Simulation summary

| formula | symmetry | measured | theory | atomic volume [A^3/atom] |
|---|---|---|---|---|
| wurtzite HgSe | - | HgSe (F-43m): volume 28.07 Å³/atom (diffraction) | BLYP | 33.1 |
| Ta4FeIr3 | I4/mmm | - | DFT-PBEsol | 15.2 |
| Ge3 Y1 | No. 63 | - | DFT (r2SCAN) | 20.7 |
| Ge2 Ni1 Pd2 Zr1 | No. 115 | - | SevenNet-l3i5 (machine-learned potential) | 16.1 |